[GGA-PBEsol] PdAu3 (Pmm2): directionally averaged bare plasma frequency = 6.740 eV, orientation-averaged ρλ product = 10.03 10⁻¹⁶ Ω m²
[vdW-DF2] Zr2InN (R3m): formation energy from the elements = -1.04 eV/atom
[AM05] rhombohedral BiFeO3, (10-10) in-plane biaxial strain of -1%: magnetic moment per atom = 0.00 μB/atom; vs measured: BiFeO3 (perovskite): saturation moment per atom 0.01 μB (in a saturating field, 5 K, weak ferromagnetism of canted antiferromagnet, epitaxial film, SQUID magnetometry)
[r²SCAN] Ca6HfO8 (Fm-3m): static εr = 12.4
[optB88-vdW] MnAu4 (C2/m) (remark: not the ground state): magnetic moment per atom = 0.00 μB/atom; vs measured: MnAu4 (Ni4Mo type, I4/m): saturation moment per atom 0.83 μB (0 K, ordered state)
[r²SCAN] Sc2Si2Se7 (C2/m) (remark: without LO-TO splitting): highest optical phonon frequency at Γ = 427 cm-1
[r²SCAN+D3(BJ)+SOC] BaCa4Cd (P4/mmm), (001) in-plane biaxial strain of +1.5%: volume per atom = 40.5 Å^3/atom
[HSE06+BSE] chalcopyrite LiGaSe2: n(589 nm) with excitonic effects = 2.650
[HISS] Cu2InAlSe3S (P1): lowest optical-branch frequency at the BZ center (negative for an imaginary mode) = 65.69 cm-1
[PET-OMat-S (machine-learned potential)] Cu4SnPbS6 (Cm): lowest optical-branch frequency at the BZ center (negative for an imaginary mode) = 44.20 cm-1
[GGA-PBEsol] GaAl6As5P2 (R3m): static εr = 11.7
[LDA] PbGe3Se2Te2 (Cm): formation energy from the elements = -0.20 eV/atom
[LDA] FePd (Fddd): magnetic moment per atom = 1.60 μB/atom; vs measured: Fe0.5Pd0.5 (alloy, Fm-3m): saturation moment per atom 1.604 μB
[r²SCAN] AuAsO2 (P2_1/m), (001) in-plane biaxial strain of -1.6%: long-wavelength index of refraction (isotropic average) = 2.515
[HSE06+BSE] SrPbTi2O6 (Pmm2), at the lattice parameters of CaPbTi2O6: electron–hole binding energy of the lowest direct excitonic state = 0.456 eV, n(589 nm) with excitonic effects = 2.339; vs measured: Pb0.5Sr0.5TiO3 (alloy): refractive index 2.27 (film, at 532 nm)
[PET-OMat-S (machine-learned potential)] Nb4SiCN2 (Pmm2): formation energy from the elements = -0.44 eV/atom